Computed values

With DFT (PBEsol), we obtain for Al₂YSc₃N₆ [P3̄m1] an arithmetic mean of the Voigt and Reuss shear moduli of 138.9 GPa, a Young's modulus (Voigt–Reuss–Hill average) of 342.2 GPa, an elastic constant C11 of 404.2 GPa, an elastic constant C12 of 128.8 GPa, an elastic constant C13 of 97.76 GPa and an elastic constant C33 of 457.0 GPa. Calculations on BiKRbCs [F4̄3m] with PBEsol+D3 yield a lowest optical phonon frequency at Γ (imaginary shown as negative) of 42.82 cm^-1. Calculations on Ru₂ZrHfP₂ [P4̄m2] with DFT-LDA yield a density of states within about 0.2 eV of the Fermi energy of 1.188 states/eV per atom. With DFT (r2SCAN), we obtain for AuAg₃Fr₄S₄ [C2/m] a heat of formation of -0.8 eV per atom. With optB88-vdW, we obtain for Mg₅BaP₄ [P3̄m1] a lowest optical phonon frequency at Γ (imaginary shown as negative) of 80.15 cm^-1. Calculations on AuPd₃ [I4/mmm] (at 2 GPa) with DFT (r2SCAN) (remark: without LO-TO splitting) yield a highest Γ-point phonon frequency of 206 cm^-1. Calculations on stannite-type SnCdCu₂Te₄ (+1.5% strain applied along the [100] axis) with PET-MAD-S 1.6 (machine-learned potential) yield a strain energy E_s of 0.621 meV/atom and a uniaxial stress σ (positive in tension) of 0.456 GPa. Calculations on AlCu [Pm3̄m] with BEEF-vdW yield a density of states within about 0.2 eV of the Fermi energy of 0.349 states/eV per atom and a ⟨v_F⟩ of 9.006 10⁵ m/s. With DFT (PBEsol), we obtain for AgAcOSe [P4/nmm] (+0.5% equibiaxial strain in (110)) (remark: doubtful) a mean high-frequency relative permittivity of 7.524 and a zero-frequency electronic refractive index (directional average) of 2.743. Calculations on PtSr₂H₄ [I4/mmm] (-1% equibiaxial strain in (001)) with DFT (r2SCAN) yield an atomic volume of 14 Å3/atom. Calculations on Ga₃InTe₂Se₂ [R3m] (-1% equibiaxial strain in (0001)) with HSE06+D3(BJ) yield an atomic volume of 27 Å3/atom. With PET-OMat-S (machine-learned potential), we obtain for MoCoN₂ [P6₃mc] a lowest optical phonon frequency at Γ (imaginary shown as negative) of 62.28 cm^-1. Calculations on CaLu2S3 [P-3m1] with DFT (r2SCAN) yield a heat of formation of -2.2 eV per atom. Calculations on In₃Ti [I4/mmm] with AM05 yield a lowest optical phonon frequency at Γ (imaginary shown as negative) of 88.29 cm^-1. With DFT (r2SCAN), we obtain for ordered In₀.₂Ga₀.₈As [R3m] a harmonic mean of the directional hole effective masses of 0.112 m0. With PET-MAD-S 1.6 (machine-learned potential), we obtain for In₄NAs₃ [Amm2] (in the In₄NP₃ lattice) a lowest optical phonon frequency at Γ (imaginary shown as negative) of 18.90 cm^-1. With DFT (PBEsol), we obtain for Al₇Ni [C2/m] a resistivity ρ at 300 K of 10 uOhm cm. Calculations on BaGe₂F₆ [Immm] with DFT (PBEsol) yield a harmonic mean of the directional hole effective masses of 1.808 m0. Calculations on InRb₂KCl₆ [R3̄] (in the Cs₂KInCl₆ lattice) with TPSSh yield a theoretical electronic band gap of 4.9 eV. Calculations on YNa₂SbS₄ [P2/m] with DFT-LDA yield a harmonic mean of the directional hole effective masses of 0.407 m0. With rev-vdW-DF2, we obtain for InGeTe₂ [R3̄m] (+3% equibiaxial strain in (0001)) a lowest optical phonon frequency at Γ (imaginary shown as negative) of 14.56 cm^-1. With r2SCAN+SOC, we obtain for T′-phase lanthanum cuprate (-1.5% equibiaxial strain in (100)) (remark: doubtful: the cell isn't fully relaxed) an atomic volume of 14 Å3/atom. In experiments on unstrained La2CuO4 (Cmce), the volume is 13.58 Å³/atom (diffraction). With DFT (r2SCAN), we obtain for TaCeSbO [P4/nmm] (remark: doubtful: the cell isn't fully relaxed) a density of states within about 0.2 eV of the Fermi energy of 1.013 states/eV per atom, a spin polarisation of the electronic states near the Fermi level of 93.41 % and a highest spin magnetic moment among all atomic sites of 0.740 μB. Calculations on Ga₄BaGe₃ [P4/mmm] with AM05 yield a heat of formation of -0.2 eV per atom. With hybrid DFT (HSE06), we obtain for Si₂CN₄ [Aea2] a theoretical electronic band gap of 5.8 eV. With WC, we obtain for NiAs-type cobalt(II) sulfide a density of states within about 0.4 eV of the Fermi energy of 0.821 states/eV per atom. With DFT (r2SCAN), we obtain for Zn₄O₃S [I4̄2m] (at 4 GPa) (remark: without LO-TO splitting) a highest Γ-point phonon frequency of 524 cm^-1. With DFT (PBEsol), we obtain for ordered Si₀.₅Ge₀.₅ [P4̄m2] an atomic volume of 21 Å3/atom. Calculations on BaKOH [P4/nmm] with sX-LDA yield a theoretical direct band gap of 1.540 eV. With r2SCAN+D3(BJ), we obtain for Mo₂Ta₂S₇Se [P3m1] a lowest optical phonon frequency at Γ (imaginary shown as negative) of 16.07 cm^-1. Calculations on SbI₃Br₂Cl₆ [P1̄] (at 1.5 GPa) with rVV10 yield a lowest optical phonon frequency at Γ (imaginary shown as negative) of 44.97 cm^-1. With PET-MAD-S 1.6 (machine-learned potential), we obtain for In₂Au₄La [I4/mmm] a heat of formation of -0.5 eV per atom.